Calculated properties

When CuBiSb2 (P3) is calculated with r2SCAN+rVV10, the magnetic moment per atom is 0.00 μB per atom.
We ran r2SCAN on La4Mn3CuSi4B12 (C222) and found that its magnetic moment per atom is 0.00 μB per atom.
When Co3Rh5 (P-6m2) is calculated with r2SCAN, the magnetic moment per atom is 0.38 μB per atom.
We ran r2SCAN+rVV10 on GeTaSe4 (Cmc21) and found that its magnetic moment per atom is 0.00 μB per atom.
When CuZr2O5 (P-1) is calculated with r2SCAN, the magnetic moment per atom is 0.00 μB per atom.
We ran HSE06 on CdZnGe2P4 (I-4) and found that its magnetic moment per atom is 0.00 μB per atom.
When ZrTi2Ni3As (Pmmn) is calculated with r2SCAN (remark: the magnetic order is undecided), the magnetic moment per atom is 0.13 μB per atom.
We ran r2SCAN on Zn3MoO6 (Pnma) and found that its magnetic moment per atom is 0.00 μB per atom.
We ran r2SCAN+U on ordered spinel Li2NiMn3O8 and found that its magnetic moment per atom is 0.50 μB per atom. Experiment gives Li2NiMn3O8 (P4332) a saturation moment per atom of 0.4571 μB (cation-ordered cubic spinel, powder, 2 K, VSM magnetization isotherm).
When Ba2MnAuTe2F3 (C2/m) is calculated with r2SCAN+rVV10, the magnetic moment per atom is 0.00 μB per atom.
We ran r2SCAN on WNF (P21/c) and found that its magnetic moment per atom is 0.00 μB per atom.
We ran r2SCAN on Na3Os2Sb5 (Pc) and found that its magnetic moment per atom is 0.00 μB per atom.
We ran r2SCAN on Cu3ScO3 (Pnna) and found that its magnetic moment per atom is 0.00 μB per atom.
When Zn2GaSbN4 (Pna21) is calculated with r2SCAN+rVV10, the magnetic moment per atom is 0.00 μB per atom.
We ran r2SCAN+U on CdMn3Ti2O8 (P2221) and found that its magnetic moment per atom is 0.00 μB per atom.
When Mn3InAl5 (Amm2) is calculated with r2SCAN, the magnetic moment per atom is 0.15 μB per atom.
When EuNb2V2 (I4/mmm) is calculated with r2SCAN, the magnetic moment per atom is 0.00 μB per atom.
When Y4MnFe3O12 (Pc) is calculated with r2SCAN, the magnetic moment per atom is 0.00 μB per atom.
When Ta2Ir5Si (Cmc21) is calculated with r2SCAN, the magnetic moment per atom is 0.00 μB per atom.
When bismuth uranate (Bi2UO6) (Immm) is calculated with r2SCAN, the magnetic moment per atom is 0.00 μB per atom.
When FeBe4Si (F-43m) is calculated with r2SCAN, the magnetic moment per atom is 0.00 μB per atom.
When copper(I) orthovanadate (Cu3VO4) (C2/c) is calculated with r2SCAN, the magnetic moment per atom is 0.00 μB per atom.
We ran r2SCAN+rVV10 on TaAl (Fd-3m) and found that its magnetic moment per atom is 0.00 μB per atom.
We ran r2SCAN on Nb6Mn6Ge4BAs (P-62m) and found that its magnetic moment per atom is 0.00 μB per atom.